Formula, Symmetry, Case, Functional, Remark, Calculated energy band gap [eV], experiment
tetragonal GaBP₂, "P4̄m2, No. 115", -, GW (G0W0 from PBE), -, 1.04, -
orthorhombic zirconium titanate, "Cmmm, No. 65", -, LDA, -, 2.16, "ZrTiO4 (alloy, Pbcn): band gap = 3.65 eV (diffuse reflectance at room temperature)"
cubic SrTiO3, Pm-3m, -, r2SCAN, -, 2.23, "band gap = 3.2 eV (powder, photoelectrochemical photocurrent spectrum)"
tetragonal Sn₃MgO₄, "P4mm, No. 99", -, HSE06, -, 1.87, -
monoclinic SiGe₇, "Cm, No. 8", at 1 GPa, r2SCAN, -, 0.23, -
cubic WNbCo₄, "F4̄3m, No. 216", -, PBE, -, 0.00, -
rhombohedral InAlP₂, "R3m, No. 160", +2.4% uniaxial strain along [11-20], r2SCAN, -, 1.40, "In0.5Al0.5P (zincblende random alloy, F-43m): smallest direct gap = 2.6 eV (film, low-temperature optical absorption)"
tetragonal perovskite strontium zirconate, -, -2.4% biaxial strain in the (001) plane, PBEsol, -, 3.67, -
monoclinic In₃PAsSb, "Cm, No. 8", -, LDA, -, 0.00, -
monoclinic CoNiGeSi, "P2₁, No. 4", -1.2% uniaxial strain along [100], PBE, -, 0.00, -
RuNi3CuAl5, P4mm, +3.6% shear strain between [100] and [001], rev-vdW-DF2, -, 0.00, -
C15 ZrV₂, "Fd3̄m, No. 227", "+2.4% biaxial strain in the (001) plane, other dimensions held", r2SCAN, -, 0.00, "unstrained ZrV2 (Fd-3m): band gap = 0 eV (a metal, no gap)"
monoclinic Sc₃AlO₆, "Cm, No. 8", -0.8% uniaxial strain along [010], PBE, -, 3.66, -
BaPbTiSnO6, Imm2, -, LAK, -, 3.09, -
SnZnS2, P-6m2, at 0.5 GPa, HSE06@PBE, -, 1.04, -
orthorhombic SrInGe, "Pnma, No. 62", +3% uniaxial strain along [100], PBE, -, 0.00, -
SrNi2As2, P4/nmm, on the lattice of SrPt2As2, WC, -, 0.00, "unstrained SrNi2As2 (I4/mmm): band gap = 0 eV (a metal, no gap)"
cubic scandium nitride, "F4̄3m, No. 216", on the lattice of InN, PBEsol, -, 2.33, "unstrained ScN (rock salt, Fm-3m): band gap = 1.2 eV (ARPES)"
monoclinic yttrium tantalate, "P2₁, No. 4", -1% biaxial strain in the (010) plane, PBEsol, -, 2.97, unstrained YTaO4 (phase not stated): optical gap = 5.2 eV (luminescence excitation spectrum)
alpha-lithium aluminate, -, "+1.5% biaxial strain in the (0001) plane, other dimensions held", PBEsol, -, 5.93, -
rhombohedral Ga₄PAsSb₂, "R3m, No. 160", -, PBEsol, -, 0.00, -
RhAl2Ni, P3m1, -, LDA (VWN), -, 0.00, -
orthorhombic Al₄P₂AsSb, "Pmm2, No. 25", +2% uniaxial strain along [010], PBEsol0, -, 1.78, -
orthorhombic Sc₃GaN₄, "Cmmm, No. 65", on the lattice of Sc3InN4, HSE06, -, 1.69, -
Li2HgSn, F-43m, -, AM05, -, 0.00, -
trigonal ZrSSe, "P3m1, No. 156", -2.4% uniaxial strain along [11-20], PBEsol, doubtful: the gap is so narrow that the bands may be crossed or inverted, 0.04, "ZrSSe (P-3m1): band gap = 1.46 eV (single crystal, n-type, approximate)"
alpha-tin monoxide, -, -, rev-vdW-DF2, doubtful: two programs disagree under rev-vdW-DF2, 0.21, "band gap = 0.7 eV (indirect, approximate)"
InGa2P2As, Cm, -, HSE06+D3(BJ), -, 1.70, -
rhombohedral InGaAsSb, "R3m, No. 160", -, r2SCAN, -, 0.00, -
SrCaSn2O6, P4/mmm, on the lattice of SrCaRu2O6, vdW-DF-cx, -, 2.64, -
Sn2CGe, P3m1, +2% uniaxial strain along [0001], PBE, -, 0.00, -
monoclinic Al₆PAs₅, "Pm, No. 6", -1.5% biaxial strain in the (001) plane, HSE06@PBE, -, 1.88, -